We ran GGA-PBEsol on Te11Se(001) (No. 5) (17.7-Å-thick slab) and found that its E_vac − E_F is 4.8 eV.
When the (010) surface of CoCuGaAs (cobalt copper gallium arsenide) (No. 31) (11.5-Å-thick slab) is calculated with r2SCAN meta-GGA, the E_vac − E_F is 4.6 eV.
In the lab, Zr (P63/mmc) shows a work function of 4.21 eV (polycrystal, thermionic). We ran r2SCAN meta-GGA on alpha-zirconium(10-10) (No. 194) (13.8-Å-thick slab) and found that its E_vac − E_F is 3.8 eV.
When Cl substituting for Se (next to 1 Hf and 2 Ta) in a sheet of HfTaSe4 (under -3% of biaxial strain in its plane, 12.5% Cl) is calculated with GGA-PBE (remark: doubtful), the E_vac − E_F is 4.9 eV.
Experimentally, Ga (orthorhombic, Cmce) has a work function of 4.2 eV. When α-gallium(010) (15.3-Å-thick slab) is calculated with DFT-LDA, the E_vac − E_F is 4.7 eV.
When Lu substituting for Y in a sheet of YCI (1 in 8) is calculated with GGA-PBE, the E_vac − E_F is 4.4 eV.
When a slab model of the (001) surface of MgCuAl2 intermetallic (~7 Å thick, outermost Al replaced by Tl) is calculated with r2SCAN+D3(BJ), the E_vac − E_F is 4.2 eV.
When the (11-20) surface of WMoN2 (P63/mmc) (7.0 Å film) is calculated with DFT-LDA, the E_vac − E_F is 4.7 eV.
We ran GGA-PBE on a (0001) film of Zr3CN (about 10 Å thick, with Si for the outermost C) and found that its E_vac − E_F is 5.1 eV.
As measured, the (110) surface of NiAl (Pm-3m) has a work function of 4.8 eV (single crystal, (110) face). When B2 nickel monoaluminide(110) (No. 221) (4.1-Å-thick slab) is calculated with revPBE, the E_vac − E_F is 4.5 eV.
We ran PW91 on the (100) surface of Rh2CoNi2Al5 intermetallic (No. 12) (5.9-Å-thick slab) and found that its E_vac − E_F is 4.0 eV.
When the (11-20) surface of YAl2Ge2 (yttrium aluminum germanide) (No. 164) (6.4-Å-thick slab) is calculated with DFT-LDA, the E_vac − E_F is 4.1 eV.
We ran GGA-PBEsol on the (100) surface of orthorhombic NiGe (Pnma) (8.0 Å film) and found that its E_vac − E_F is 4.7 eV.
We ran GGA-PBE on the (110) surface of CoPt2Ni intermetallic (No. 47) (4.4-Å-thick slab) and found that its E_vac − E_F is 5.3 eV.
We ran GGA-PBEsol on P on the Se site (P_Se) in a sheet of ordered GeS1.5Se0.5 (sublattice concentration 1/6) (remark: doubtful) and found that its E_vac − E_F is 5.7 eV.
We ran PBE+D3(BJ) on a freestanding sheet of Ta2PdSe6 (tantalum palladium selenide) (No. 12) (number of layers: 2) and found that its E_vac − E_F is 5.1 eV.
When the (001) surface of NiAl2 intermetallic (No. 71) (16.0-Å-thick slab) is calculated with GGA-PBE, the E_vac − E_F is 4.1 eV.
We ran PBEsol+U on a freestanding sheet of CuSnO2 (copper tin oxide) (No. 99) (number of layers: 2) (remark: doubtful) and found that its E_vac − E_F is 5.4 eV.
We ran DFT-LDA on δ-titanium hydride(111) (12.8-Å-thick slab) and found that its E_vac − E_F is 4.6 eV.
We ran GGA-PBE on the (010) surface of TiCoSi (Pnma) (3.7 Å film) and found that its E_vac − E_F is 4.4 eV.
When ordered PtGe0.5Si0.5(100) (No. 31) (3.7-Å-thick slab) is calculated with WC (remark: doubtful), the E_vac − E_F is 4.9 eV.
When a sheet of VCl3 (R-3) (1 layer) is calculated with PBE+D3(BJ), the E_vac − E_F is 5.8 eV.
When a slab model of the (111) surface of MnNi3 intermetallic (~8 Å thick, outermost Ni replaced by Pt) is calculated with WC, the E_vac − E_F is 5.5 eV.
We ran GGA-PBE on iron monoaluminide(110) (No. 221) (6.1-Å-thick slab) and found that its E_vac − E_F is 4.7 eV.